Computed values

DFT-HSE06 run on Na18MnV5Cl36 (P2) (remark: the magnetic order is undecided) finished: highest magnetic moment on any atom = 3.73 μB, saturation magnetization = 0.10 T, energy of the lowest non-ferromagnetic order relative to the ferromagnetic state = 0.0 meV per magnetic atom
DFT-HSE06 run on Ag2GeS3 (P21/c, #14) finished: theoretical minimum vertical gap between the valence and conduction bands = 2.23 eV, theoretical band gap in the presence of spin-orbit coupling = 2.05 eV; vs expt.: Ag2GeS3 (Cmc21): smallest direct gap = 2.13 eV (powder, UV-vis diffuse reflectance), band gap = 1.98 eV (optical absorption edge)
DFT-r2SCAN run on V2Ba4O8Te (I-42d, #122) finished: net spin moment = 0.00 Bohr magnetons per atom
DFT-r2SCAN run on TlZrSc2P2S2 (R-3m, #166) finished: G = 46 GPa, modulus of elasticity in tension = 115 GPa
DFT-r2SCAN run on AlCa7 (Fm-3m, #225) finished: mass density = 1.69 g/cm^3, E_compound − E_competing phases = 144 meV/atom, cohesive energy (E_coh) = 2.22 eV/atom, total DOS at the Fermi energy = 0.96 per eV per atom
r²SCAN+U run on Ti2MgCuO6(0 0 1) surface (P-1, #2), on: cation finished: adsorption energy E_ads of H2O on a surface metal or metalloid cation = -0.86 eV, adsorption energy E_ads of NH3 on a surface metal or metalloid cation = -1.19 eV, adsorption energy difference (H2O minus NH3) at a metal or metalloid cation site = 0.32 eV
r²SCANh run on Ag3AuIn2(SO4)6 (P-1) finished: ΔHf = -1.27 eV/atom
DFT-HSE06 run on yttrium(III) selenide (Y2Se3) (Pnma, #62) finished: theoretical minimum vertical gap between the valence and conduction bands = 1.20 eV, theoretical band gap in the presence of spin-orbit coupling = 1.06 eV
a learned potential, on a structure that the potential relaxed and DFT didn't run on V2Hg2C (P-3m1) finished: MLIP-relaxed volume (no DFT relaxation) = 14.48 A^3/atom, energy of formation ΔEf from a machine-learned interatomic potential at the geometry optimized with that potential rather than DFT = -0.311 eV/atom, MLP-predicted formation energy with respect to competing phases for a structure relaxed by the MLP only, without DFT = -12 meV/atom
DFT-r2SCAN run on AlNi2Nd2(0 1 1) surface (Immm, #71), spin polarisation off finished: surface energy = 1.09 J m⁻²
DFT-HSE06 run on CaBaCsH3S (I4mm, #107) finished: theoretical minimum vertical gap between the valence and conduction bands = 4.09 eV, theoretical band gap in the presence of spin-orbit coupling = 3.65 eV
DFT-r2SCAN run on Ru3Sr2O12 (C2/c, #15) finished: mass density = 4.19 g/cm^3, cohesive energy (E_coh) = 4.79 eV/atom
r²SCAN+rVV10 run on BiTe (P-3m1) finished: net spin moment = 0.00 Bohr magnetons per atom
DFT-r2SCAN run on TaW2Pd (P4/nmm), (001) surface (remark: on (001), next to Pd) finished: E_ads(dissociated H2O, adjacent fragments, r2SCAN) = -0.46 eV
the study of a defect in DD-RSH-CAM (with r²SCAN's lattice and size correction) run on strontium lanthanum aluminate (SrLaAlO4) (I4mm, #107), oxygen vacancy finished: donor level below the CBM (DD-RSH-CAM) = 1.18 eV
r²SCAN+rVV10 run on Mo4W4Al2Mg7N18H2 (P-3m1, #164) finished: net spin moment = 0.00 Bohr magnetons per atom
DFT-r2SCAN run on Co15Zn8LuS32 (R3m, #160) finished: ΔHf = -0.66 eV/atom
DFT-HSE06 run on ReCs3O5 (P3121, #152) finished: theoretical minimum vertical gap between the valence and conduction bands = 4.31 eV, theoretical band gap in the presence of spin-orbit coupling = 4.25 eV, mass density = 5.41 g/cm^3, E_compound − E_competing phases = -113 meV/atom
r²SCAN+rVV10 run on Mo12Zr5PdO48 (P-3, #147) finished: ΔHf = -2.37 eV/atom
DD-r²SCANH with spin-orbit coupling run on Zn7Mg5O12 (Pm, #6) finished: smallest vertical gap relative to the band gap Eg, both from DD-r2SCANH = 0.00 eV
r²SCAN, with faces that a learned potential relaxed and DFT didn't run on Ru4BaP3 (P4/mmm, #123) finished: nanoparticle formation energy ΔEf at a size of 5 nm, using slab models relaxed only with a machine-learned interatomic potential = -0.548 eV/atom
DFT-r2SCAN run on Pt2Ni9W (Immm, #71) finished: ΔHf = -0.05 eV/atom
DFT-r2SCAN run on IrTaSi (Pnma, #62) finished: volume = 14.7 A^3/atom; vs expt.: volume = 14.64 Å³/atom (diffraction)
DFT-r2SCAN run on Hf4GaSn2N2 (P-6m2) finished: volume = 17.2 A^3/atom